DFT results

compound & symmetry & system & theory & remark & result & observed \\
\hline
SnGe & Pmna & (100) surface, 8.6 Å film, hydrogen-capped & r²SCAN & - & slab thickness between the outermost non-H nuclei 6.682 angstrom; smallest separation between two non-hydrogen atoms 2.452 angstrom & - \\
InGaSSe & P-3m1 & - & PBE+D3(BJ) & - & minimum optical phonon frequency ω$_{min}$ at the Γ point (imaginary modes negative) 19.90 cm⁻¹ & - \\
CrMoN$_2$ & P6$_3$/mmc & - & GGA-PBEsol & - & average DOS within approximately ±0.4 eV of the Fermi level 0.599 states/eV per atom & - \\
α-lithium metagallate(11$\bar{2}$0) surface & - & 4.4 Å film & GGA-PBE & - & calculated bandgap energy 2.0 eV & bulk LiGaO2 (Pna21): band gap 5.6 eV (powder, optical band gap) \\
Hf2CSi & Pmn21 & - & PET-MAD-S 1.6 (machine-learned potential) & - & modulus of rigidity (Hill average) 90.59 GPa; Hill Young's modulus E$_H$ 222.6 GPa; ν (Hill average) 0.228; aggregate compressional wave velocity V$_P$ 5.021 km/s; transverse elastic wave velocity in the polycrystal 2.979 km/s; elastic Debye temperature θ$_D$ 388.6 K & - \\
scheelite-type lead tungsten oxide & I4$_1$/a & - & MS2 & doubtful: it includes the strain energy of another functional's geometry & E$_f$ -1.9 eV/atom & formation enthalpy -1121.3 kJ/mol, or -1.9369 eV/atom (tetragonal, 298 K) \\
quartz-type germanium(IV) oxide(0001) surface & - & 5.7 Å film & LDA & - & VBM depth below vacuum 8.4 eV & - \\
TiMo2SiC4 & P3m1 & - & r²SCAN & - & average DOS within approximately ±0.4 eV of the Fermi level 0.465 states/eV per atom & - \\